Calculated properties

dhcp Al [P63/mmc] by DFT-LDA → volume 15.9 Å³ per atom [observed: Al (Fm-3m): volume = 16.41 Å³/atom (diffraction)]
C7H13ClN2O5 [P21/c], +1.2% shear strain between [001] and [010] by PBE0 (remark: doubtful: the cell may not be fully relaxed) → calculated smallest direct gap 6.928 eV
Mo2NbW5 [Cmmm] by optPBE-vdW → density of states within about 0.4 eV of the Fermi level 0.501 states/eV per atom
rhombohedral Y8Te3 [R-3m, rhombohedral], at 2 GPa by r2SCAN meta-GGA → density of states within about 0.4 eV of the Fermi level 1.034 states/eV per atom
orthorhombic Ti2P [Pnma, orthorhombic], on the lattice of V2P by rev-vdW-DF2 → density of states within about 0.4 eV of the Fermi level 0.694 states/eV per atom
trigonal S [P3_221, trigonal], at 1 GPa by rev-vdW-DF2 → hole mass (harmonic mean over directions) 1.428 m_e
orthorhombic MgCs2Si [Cmcm, orthorhombic] by PET-OMat-S (machine-learned potential) (remark: without LO-TO splitting) → highest zone-center phonon frequency 359 cm⁻¹
orthorhombic Ni3Ti2 [Cmcm, orthorhombic] by AM05 → density of states within about 0.2 eV of the Fermi level 0.725 states/eV per atom
AgC5N6H3 [P21/c] by GGA-PBEsol (remark: without LO-TO splitting) → highest zone-center phonon frequency 3071 cm⁻¹
cubic CoFe4Nb [F-43m, cubic] by GGA-PBEsol → density of states within about 0.2 eV of the Fermi level 1.181 states/eV per atom, spin polarisation near the Fermi level -38.66 %, shear modulus (Hill average) 111.0 GPa, Young's modulus (Hill average) 285.4 GPa, elastic constant C11 335.1 GPa, elastic constant C12 164.9 GPa
Cd4MgS4Te [Imm2] by PET-OMAD-S (machine-learned potential) → bulk modulus 55 GPa
monoclinic ordered MoTe1.25S0.75 [Cm, monoclinic], +1.5% shear strain between [001] and [010] by r2SCAN+rVV10 → energy relative to the unstrained cell 0.962 meV/atom, shear stress 0.898 GPa
orthorhombic MoReNb4 [Cmmm, orthorhombic] by PET-OMat-S (machine-learned potential) → formation energy -0.17 eV per atom
PtGe2SSe2 [P3m1] by optB88-vdW → formation energy -0.18 eV per atom
rhombohedral CuCo2Hf4 [R-3m, rhombohedral] by r2SCAN meta-GGA (remark: doubtful) → volume 17.2 Å³ per atom
CoPdB2 [P21/c] by GGA-PBEsol → density of states within about 0.4 eV of the Fermi level 0.468 states/eV per atom
In2Si2P3Br3, 2D form, on the lattice of Al2Si2P3Br3 by N12-SX → calculated smallest direct gap 2.229 eV
SnSi4C5 [P3m1] by GGA-PBEsol → elastic Debye temperature 871.1 K, hole mass (harmonic mean over directions) 0.598 m_e
rhombohedral Re3VTe8 [R-3m, rhombohedral], on the lattice of VMn3Te8 by rev-vdW-DF2 → mean distance to the nearest neighbour 2.715 Å, mean distance from the Re site to its 6 nearest neighbours 2.720 Å
tetragonal NiRuTi2As2 [I-42d, tetragonal] by MACE-MPA-0 (machine-learned potential) → formation energy -0.62 eV per atom
orthorhombic Cu8AuPd5 [Amm2, orthorhombic], at 2.5 GPa by r2SCAN meta-GGA → lattice constant a 4.019 Å, lattice constant b 4.023 Å, lattice constant c 22.50 Å, density 11.30 g/cm³, mean distance to the nearest neighbour 2.503 Å, shortest distance from Cu to its first shell of neighbours 2.435 Å
Mg2HgCdSe4 [P3m1] by GGA-PBEsol (remark: doubtful) → mean electronic relative permittivity 7.671, long-wavelength refractive index (mean over directions) 2.770
monoclinic In3Pd4Co [P2/m, monoclinic], +0.8% biaxial strain in the (001) plane by GGA-PBEsol → longest distance from Co to its first shell of neighbours 2.894 Å, strain normal to the (001) plane -1.129 %
cubic SnFeNbLi [F-43m, cubic], +0.5% biaxial strain in the (001) plane by HSE06 hybrid DFT → density 8.083 g/cm³, mean distance to the nearest neighbour 2.636 Å, shortest distance from Nb to its first shell of neighbours 2.636 Å, longest distance from Nb to its first shell of neighbours 2.636 Å, strain normal to the (001) plane -0.374 %
KHgBr3 [Pm-3m] by PET-OMAD-S (machine-learned potential) → longitudinal speed of sound in a polycrystal 2.805 km/s, transverse speed of sound in a polycrystal 1.292 km/s, elastic Debye temperature 134.9 K
monoclinic C10H4F3NO2S [P2_1/c, monoclinic], at 8 GPa by DD-r2SCANH → calculated band gap 4.70 eV
trigonal ordered Cd0.125Zn0.875O [P3m1, trigonal] by HSE06 hybrid DFT → calculated smallest direct gap 1.721 eV
rhombohedral Pb4S2SeTe [R3m, rhombohedral] by r2SCAN meta-GGA → formation energy -0.62 eV per atom
InSb3S3Te3 [Pm] by rMS-RPBEl (remark: doubtful: it includes the strain energy of another functional's geometry) → formation energy -0.15 eV per atom
orthorhombic SnSi4C3Ge2 [Imm2, orthorhombic], +1% biaxial strain in the (100) plane by rev-vdW-DF2 → volume 16.4 Å³ per atom
tetragonal HgMgGe2P4 [I-4, tetragonal] by GGA-PBEsol → mean electron effective mass 0.10 electron masses
tetragonal TlPd2La2 [P4/mbm, tetragonal] by AM05 (remark: doubtful: it includes the strain energy of another functional's geometry) → formation energy -0.73 eV per atom